formula  space group  system  functional  calculated E_gap [eV]  experimental value
HgZnSe2  P3m1  (11-20) surface, 8.3 Å film  hybrid DFT (HSE06)  2.13  -
rhombohedral NaYS2 (sodium yttrium sulfide)  R-3m, rhombohedral  -  DFT-PBE  2.31  NaYS2 (R-3m): band gap = 4.01 eV (doped, band edge in photoluminescence excitation)
HgTe (mercury telluride)  -  (110)-oriented slab, thickness ≈ 7 Å  HSE06@PBE  1.29  -
B3PAsSb  P3m1  -  DFT (LDA)  0.38  -
orthorhombic Ca3SnH2(110)  Cmcm, orthorhombic  film 6.9 angstroms in thickness  DFT-PBEsol  0.00  -
α-SnSe  Pnma  sheet, 1 layer  rev-vdW-DF2  0.95  SnSe (alpha phase, Pnma): band gap = 1.4 eV (few layers, film, 6 layers, 4.2 K, scanning tunneling spectroscopy)
rhombohedral LaAuO2  R-3m, rhombohedral  -  HSE03  3.65  -
tetragonal TaAl(110)  P4/mmm, tetragonal  film 11.9 angstroms in thickness  SCAN  0.00  bulk TaAl (phase not stated): band gap = 0 eV (metallic, no gap)
orthorhombic ordered In0.25Ga0.75Sb  Amm2, orthorhombic  -  DFT (r2SCAN)  0.00  In0.25Ga0.75Sb (alloy, F-43m): band gap = 0.5 eV (polycrystal, 300 K, electrical and optical)
tetragonal YNbPd(110)  I4mm, tetragonal  film 6.8 angstroms in thickness  DFT-PBEsol  0.00  -
orthorhombic ordered Sn0.25Si0.75O2  Pmmm, orthorhombic  -  HSE06@PBE  4.72  -
tetragonal CoAgAl2(110)  P4/mmm, tetragonal  film 8.0 angstroms in thickness  DFT (LDA)  0.00  -
tetragonal V2CN(110)  P4/mmm, tetragonal  film 6.2 angstroms in thickness  DFT-PBE  0.00  -
PbSnO2  Imma  sheet, 2 layers  PBE0@PBE  2.81  -
thallium indium disulfide-II  -  -  DFT (r2SCAN)  0.77  TlInS2 (C2/c): band gap = 2.2 eV (indirect)
monoclinic Ta2NbVO10  Pm, monoclinic  -  hybrid DFT (HSE06)  1.97  -